When Magnéli phase Ti5O9 is calculated with r2SCAN+U, the electron density-of-states effective mass is 14 m_e, the effective density of states in the conduction band at room temperature is 1.3e+21 per cm³, the energy offset of the next same-spin conduction band is 0.00 eV, the effective mass of holes is 37 m_e, the hole density-of-states effective mass is 11 m_e and the NV (300 K) is 8.9e+20 per cm³.

When ScAg2Zn in Fm-3m is calculated with DFT (r2SCAN), the ΔHf is -0.22 eV/atom.

When Tl2Np2TiS6 in C2/m is calculated with r2SCAN+rVV10, the average volume per atom is 26.4 A^3/atom.

We ran DFT (r2SCAN) on Mn5SiP2 in Immm and found that its ΔHf is -0.39 eV/atom.

When holmium hexaboride (HoB6) in Pm-3m is calculated with DFT (r2SCAN), the imaginary part of the interband dielectric function at 3 eV is 5.6 and the imaginary part of the interband dielectric function at 5 eV is 8.7.

When NiPt in I4/mmm is calculated with DFT (r2SCAN), the ΔHf is -0.08 eV/atom. Measurements on NiPt (P4/mmm) find a formation enthalpy of -19 kJ/mol (298 K, calorimetry).

We ran DFT (r2SCAN) on CrNiAl12 in Amm2 and found that its principal EFG component Vzz at the Cr site is -1.62 ×10²¹ V/m², its Cr quadrupolar asymmetry parameter ηQ is 0.06, its Cr quadrupolar coupling constant CQ (absolute value) is 5.89 MHz, its max. NQR freq. (Cr) is 2.94 MHz, its principal EFG component Vzz at the Ni site is -1.42 ×10²¹ V/m² and its Ni quadrupolar asymmetry parameter ηQ is 0.26.

When Y2MnSbO7 in Imma is calculated with r2SCAN+U (remark: elastically unstable), the C44 is -22.1 GPa, the C55 is 103 GPa and the C66 is 65.5 GPa.

We ran DFT (r2SCAN) on La3Ag2Au in P4/mmm and found that its mean net atomic charge of La from Bader analysis is 1.38 e, its mean net atomic charge of Ag from Bader analysis is -1.27 e and its mean net atomic charge of Au from Bader analysis is -1.59 e.

We ran DFT (r2SCAN) on Ba2SrAg2 in P4/mbm (remark: metallic, and in good metals electrons carry most of the heat) and found that its B/G is 2.08, its longitudinal sound velocity is 2.61 km/s, its transverse elastic wave velocity vt is 1.41 km/s, its Debye-averaged speed of sound is 1.58 km/s, its Debye temperature (ΘD) is 139 K and its lower limit of lattice thermal conductivity is 0.27 W/mK.

When LaGaGe in Cc is calculated with DFT (r2SCAN), the mean net atomic charge of La from Bader analysis is 1.43 e, the mean net atomic charge of Ga from Bader analysis is -0.41 e and the mean net atomic charge of Ge from Bader analysis is -1.01 e.

When C9H3FMn2O6 in C2/c is calculated with r2SCAN+rVV10, the magnetic moment is 0.00 μB per atom.

We ran DFT (r2SCAN) on TiTa5Mo6 in Immm and found that its average volume per atom is 16.5 A^3/atom.

We ran DFT (r2SCAN) on BaLa2FeN4 in Cmcm and found that its partial DOS of Ba 5d states at EF per eV and Ba atom is 0.035, its partial DOS of La 5d states at EF per eV and La atom is 0.023, its partial DOS of La 4f states at EF per eV and La atom is 0.014, its partial DOS of Fe 3d states at EF per eV and Fe atom is 0.22 and its partial DOS of N 2p states at EF per eV and N atom is 0.071.

When Hf3Pd4In2 in P-3m1 is calculated with DFT (r2SCAN), the ħω_p is 2.22 eV, the RMS Fermi velocity is 2.82 ×10⁵ m/s, the resistivity–mean free path product (ρλ) is 30.6 ×10⁻¹⁶ Ω m², the min. plasma freq. is 2.07 eV, the plasma frequency along the direction where it is highest is 2.49 eV and the ρ0λ along the best axis is 26.7 ×10⁻¹⁶ Ω m².

When CaMn4O8 in R-3m is calculated with r2SCAN+U, the ΔHf is -2.13 eV/atom.